Simulation summary

[DFT-r2SCAN] K3ClI2 in C2/m, neutral Cl vacancy, under +2.4% of biaxial strain in the (11-20) plane (on the ordered crystal's own axes), 24-atom cell, from the pure elements (remark: doubtful: it includes the strain energy of another functional's geometry): E_form = 4.8 eV
[PET-OMat-S (machine-learned potential)] CsKTe3 in #36: bulk modulus K = 12 GPa
[DFT-PBE] Na3BN2 in #14, neutral interstitial boron, relative to the pure elements, supercell of 24 atoms: E_form = 2.6 eV
[DFT-PBEsol] KAlSiO4 in P31c, In substituting for Si, 1 in 6: total spin magnetic moment of the cell = 1 μB, maximum local spin moment = 0.127 μB
[DFT (LDA)] YScAlN3 in #156, neutral yttrium antisite on the scandium site, relative to the pure elements, supercell of 24 atoms (remark: doubtful: it includes the strain energy of another functional's geometry): E_form = 0.5 eV
[DFT (LDA)] (11-20)-oriented δ1-molybdenum mononitride surface, slab thickness = 5.7 Å: density of states N(E) averaged over approximately E_F ± 0.2 eV = 0.473 states/eV per atom
[DFT-PBEsol] CdHg4S5 in I-4m2, neutral S vacancy (site 3 of 3), 30-atom cell: mean outward relaxation of the nearest neighbours around the defect = -0.309 Å, largest host-atom relaxation distance = 0.865 Å
[DFT-r2SCAN] ilmenite sodium bismuthate in #148, substitutional magnesium on the sodium site, 1 out of 6 (remark: doubtful): calculated widest band gap in the vicinity of the Fermi level = 1.182 eV; vs measured: undoped NaBiO3 (R-3): band gap = 2.6 eV
[DFT (LDA)] (110)-oriented TiTaGe2Si2 surface in #22, slab thickness = 4.2 Å: surface energy = 1.6 J/m²
[DFT-PBEsol] (001)-oriented B1 aluminum nitride surface, slab thickness = 6.1 Å: ionization potential = 4.9 eV; vs measured: AlN (P63mc): ionisation energy = 9.5 eV (air-exposed epitaxial film, unchanged after sputter and anneal, synchrotron ARUPS)
[rev-vdW-DF2] AgCrS2 in R3m, neutral Ag vacancy, 28-atom cell: total spin magnetic moment of the cell = 20 μB, maximum local spin moment = 2.817 μB
[DFT-PBEsol] ordered Al1.5Ga0.5O3 in #146, substitutional zirconium on the gallium site, 1 out of 4 (remark: doubtful: the moment doesn't fit the electron count, so bands are partly filled on this k-mesh): total spin magnetic moment of the cell = 0.508 μB, maximum local spin moment = 0.199 μB
[MEAM (force field)] (001)-oriented Ni3Al4 surface in #12, slab thickness = 18.6 Å: surface energy = 1.9 J/m²
[DFT-r2SCAN] ordered GeS0.25Se0.25Te0.5 in #6, nanosheet, 2L (remark: doubtful): ionization potential = 4.7 eV
[DFT-HSE06] zinc telluride (ZnTe), (110)-oriented surface, slab thickness = 6.4 Å: calculated smallest direct gap = 2.693 eV; vs measured: bulk ZnTe (F-43m): band gap = 2.3 eV (300 K)
[DFT-PBE] Ni in Fm-3m, (001) surface, 6.9 Å film: electron work function = 4.9 eV; vs measured: work function = 5.22 eV ((001) face)
[DFT-r2SCAN] (0001)-oriented ordered W0.8Mo0.2 surface in #166, slab thickness = 18.2 Å: surface energy = 3.8 J/m²
[DFT-PBEsol] AlIn3NSb3 in R3m, neutral Al-on-Sb antisite, under +1.2% of biaxial strain in the (0001) plane (on the ordered crystal's own axes), 32-atom cell: mean outward relaxation of the nearest neighbours around the defect = -0.117 Å, largest host-atom relaxation distance = 0.517 Å
[PET-OMAD-S (machine-learned potential)] Bi4Sb3As in R3m: elastic constant C44 = 25.90 GPa, Γ-point frequency of the computational cell's topmost phonon branch = 138.9 1/cm, mixing enthalpy with respect to R3m BiSb and R3m BiAs = 13.09 meV/atom
[DFT (LDA)] Cu3VSe3S in #160: directionally averaged hole effective mass (harmonic mean) = 0.506 mₑ, mixing enthalpy with respect to P-43m Cu3VS4 and P-43m Cu3VSe4 = -2.744 meV/atom
[DFT-PBEsol] NaBiSn2O6 in R3, Sb substituting for Sn (site 2 of 2), 1 in 6: length of lattice vector a = 5.687 Å, unit-cell parameter c = 14.16 Å, average distance from the dopant site to its 6 nearest neighbors = 2.072 Å, relative variation of the volume per atom = 1.602 %
[DFT-PBE] Sn3PbSe4 in #221: Γ-point frequency of the computational cell's topmost phonon branch = 94.21 1/cm, mixing enthalpy with respect to Fm-3m SnSe and Fm-3m PbSe = 4.040 meV/atom
[DFT-PBE] (100)-oriented ordered Sn0.5Si0.5O2 surface in #113, slab thickness = 6.8 Å: calculated smallest direct gap = 1.967 eV
[PET-OMat-S (machine-learned potential)] LiCoSc2 in #225, neutral lithium antisite on the scandium site, relative to the pure elements, supercell of 32 atoms: E_form = 1.0 eV